First-principles data

PET-OMat-S+D3(BJ) (machine-learned potential) predicts that H₃GaNF₃ (space group Aem2) (biaxially strained by +2.25% in the (010) plane) has a volume of 9.5 Å³ per atom. As measured, unstrained H3GaNF3 (Aem2) has a volume of 9.14 Å³/atom (diffraction).

r2SCAN predicts that AlSn₂TaO₆ (space group Fm-3m) has a volume of 11.9 Å³ per atom.

r2SCAN predicts that CaMgHg2Zn3S7 (space group Cm) (at 1 GPa) has a volume of 22.8 Å³ per atom.

r2SCAN gives Au₇Cu₂In₂ (space group C2/m) a volume of 18.4 Å³ per atom.

SevenNet-l3i5 (machine-learned potential) gives NaInO2 (space group R-3m) a volume of 12.9 Å³ per atom.

r2SCAN predicts that Sr₂Te₃ (space group P-1) has a volume of 38.0 Å³ per atom.

GFN1-xTB (tight binding) gives B4NP2As (space group Pmm2) (at 2 GPa) (remark: doubtful: it relaxed to a cell whose proportions differ from the given one's by over 8%) a volume of 13.3 Å³ per atom.

PBEsol predicts that Ir₂HgGa (space group Fm-3m) has a volume of 15.4 Å³ per atom.

r2SCAN predicts that In₃B₂SbAs₄ (space group Imm2) has a volume of 23.1 Å³ per atom.

HSE06 gives Rh₂ZnAuBi₈ (space group I4/mmm) a volume of 26.4 Å³ per atom.

EAM (force field) gives W₃Mo₄ (space group I4/mmm) a volume of 15.8 Å³ per atom.

MACE-MPA-0 (machine-learned potential) gives CaPbTi₂O₆ (space group Amm2) a volume of 12.5 Å³ per atom.

rVV10 predicts that C₈H₆Br₄ (space group P-1) (at a pressure of 2 GPa) has a volume of 12.9 Å³ per atom. When C8H6Br4 (P-1) at ambient pressure is measured, the volume is 14.70 Å³/atom (100 K, diffraction).

HSE06 predicts that CrAg₂ (space group I4/mmm) has a volume of 17.8 Å³ per atom.

PET-MAD-S 1.6 (machine-learned potential) gives SnZn4Se5 (space group I4/mmm) (at 15 GPa) a volume of 17.6 Å³ per atom.

PBEsol gives Pd2Co3Ni2 (space group R3m) (-3% biaxial strain in the (11-20) plane) a volume of 11.4 Å³ per atom.

PBEsol gives NiCo₃Si₈ (space group Cmmm) (biaxially strained by -2.4% in the (001) plane) a volume of 12.2 Å³ per atom.

PBEsol predicts that CsIF₆ (space group R-3m) has a volume of 20.4 Å³ per atom.

SevenNet-l3i5 (machine-learned potential) gives Pb3P2Se6 (space group P-3) (+2% uniaxial strain along [1-100]) a volume of 29.8 Å³ per atom.

rVV10 predicts that C₁₀H₈N₆ (space group P2₁) (at a pressure of 1 GPa) has a volume of 9.5 Å³ per atom. Measurements on C10H8N6 (P21) at ambient pressure find a volume of 10.59 Å³/atom (172 K, diffraction).

rev-vdW-DF2 predicts that ZrMo2SnTe8 (space group P2/m) (at 4 GPa) has a volume of 25.6 Å³ per atom.

HSE06+D3(BJ) predicts that C₁₂H₄I₄O₂S₄ (space group P-1) has a volume of 16.6 Å³ per atom. Experiment gives it a volume of 17.76 Å³/atom (300 K, diffraction).

SevenNet-0 (machine-learned potential) gives SrNb2O6 (space group P-31m) (-0.8% biaxial strain in the (0001) plane) a volume of 14.8 Å³ per atom. When unstrained SrNb2O6 (P21/c) is measured, the volume is 13.18 Å³/atom (diffraction).

PBEsol predicts that ZnAl₂ZrN₄ (space group Pm) has a volume of 11.9 Å³ per atom.